First-principles data

## PbSr2 in Fm-3m
PET-OMat-S (machine-learned potential) results
remark: without LO-TO splitting
ω_max(Γ): 104 cm^-1

## Ag3AlGa2S6 in P31m
HSE06 hybrid DFT results
ΔEf: -0.60 eV atom⁻¹

## MoPt2-type Pt2W, pressurized to 8 GPa
PET-OMAD-S (machine-learned potential) results
remark: without LO-TO splitting
ω_max(Γ): 198 cm^-1

## AgCo2MnN in P4/mmm
HSE06 hybrid DFT results
ΔEf: -0.14 eV atom⁻¹

## MgBa3O in Pm-3m, (001) in-plane biaxial strain of +2%, no out-of-plane cell relaxation
DFT-LDA results
N(E) within ~0.2 eV of EF: 1.033 states/eV per atom
energy relative to the unstrained structure: 5.561 meV atom⁻¹
half-trace of the in-plane stress tensor (compression negative): 1.340 GPa

## wurtzite-kesterite silver zinc tin sulfide, (001) biaxial strain, ε = +0.75%
N12 results
average volume per atom: 22.7 Å³/atom

## PtNb in Pmma
AM05 results
N(E) within ~0.4 eV of EF: 0.826 states/eV per atom

## Cu3O in P-31m
DFT (PBEsol) results
average volume per atom: 10.6 Å³/atom

## ZnLiRbF6 in P312
HSE03 results
remark: without LO-TO splitting
ω_max(Γ): 471 cm^-1

## Sc4Se3SCl4 in Fmm2
DD-RSH-CAM results
calculated VBM–CBM gap: 3.09 eV

## delafossite CoPdO2 in R-3m
LAK results
N(E) within ~0.2 eV of EF: 0.125 states/eV per atom

## MnInO3 in P63/mmc, pressurized to 3 GPa
DFT-LDA results
N(E) within ~0.2 eV of EF: 0.169 states/eV per atom
spin polarisation of the electronic states near the Fermi level: -37.19 %
largest atomic spin magnetic moment: 3.146 μ_B
measured: MnInO3 (hexagonal manganite, P63cm) at ambient pressure: ordered moment 3.25 μB (for Mn, 1.5 K, neutron powder diffraction)

## Au2LaBaAs2 in P-3m1
r2SCAN meta-GGA results
volumetric mass density: 8.803 g/cm3
nearest-neighbor distance averaged over all atoms: 2.842 angstrom
a-axis lattice constant: 4.475 angstrom
lattice constant c: 8.918 angstrom
mean distance d_avg of the 3 nearest atoms from the Au site: 2.597 angstrom

## Co3ZrSi2 in P6/mmm
HSE06 hybrid DFT results
average volume per atom: 12.4 Å³/atom

## silver gallium telluride (AgGaTe2) in I-42d, under uniaxial strain of -2.25% in the [110] direction
HSE06 hybrid DFT results
calculated smallest valence-to-conduction band gap at the same k-point: 1.227 eV
energy relative to the unstrained structure: 2.532 meV atom⁻¹
applied uniaxial stress (σ > 0 for tension): -1.167 GPa
measured: unstrained AgGaTe2 (chalcopyrite, I-42d): band gap 1.32 eV (300 K)

## Pt2MnTa in Fmmm
HSEsol results
average volume per atom: 15.1 Å³/atom

## Cu2NiSr in R3m
r2SCAN meta-GGA results
N(E) within ~0.2 eV of EF: 0.454 states/eV per atom
mean Fermi speed: 5.500 10⁵ m/s

## TiTaAgAl in Pmmm
DFT (PBEsol) results
remark: doubtful: it relaxed to a cell whose proportions differ from the given one's by over 8%
average volume per atom: 16.2 Å³/atom

## Zn6S5Te in Cm, under uniaxial strain of -1% in the [010] direction
PET-OMat-S (machine-learned potential) results
lowest zone-center optical phonon frequency (negative if imaginary): 43.34 cm^-1

## SnGaPdLa in R3m, in the unit cell of LaPdGaAl
r2SCAN meta-GGA results
(ρλ)_ab: 13.16 10⁻¹⁶ Ω m²
bulk resistivity × MFP, c direction: 23.02 10⁻¹⁶ Ω m²

## Mg2Cd2S3Se in Pmm2
r2SCAN+D4 results
lowest zone-center optical phonon frequency (negative if imaginary): 45.82 cm^-1
mean high-frequency relative permittivity: 4.693
static refractive index n(0) averaged over directions: 2.166

## Ca2Sn2SiP in P4mm, on the lattice of Ca2Sn2AsP
HSE03 results
N(E) within ~0.2 eV of EF: 0.345 states/eV per atom

## HgSn3Pb2S6 in Cm
r2SCANh results
calculated VBM–CBM gap: 1.13 eV

## Sn3SeTe2 in C2/m
r2SCAN+SOC results
average volume per atom: 30.5 Å³/atom